DFT results

We ran HSE on Tl2Hg3S4 [#15] and found that its calculated E_g^dir is 2.38 eV and its calculated band gap including spin-orbit coupling is 2.24 eV. When Tl2Hg3S4 (C2/c) is measured, the optical gap is 2.05 eV (at an unstated temperature).

When Ca5MnO6 [#12] is calculated with r2SCAN+U, the compression modulus is 122 GPa.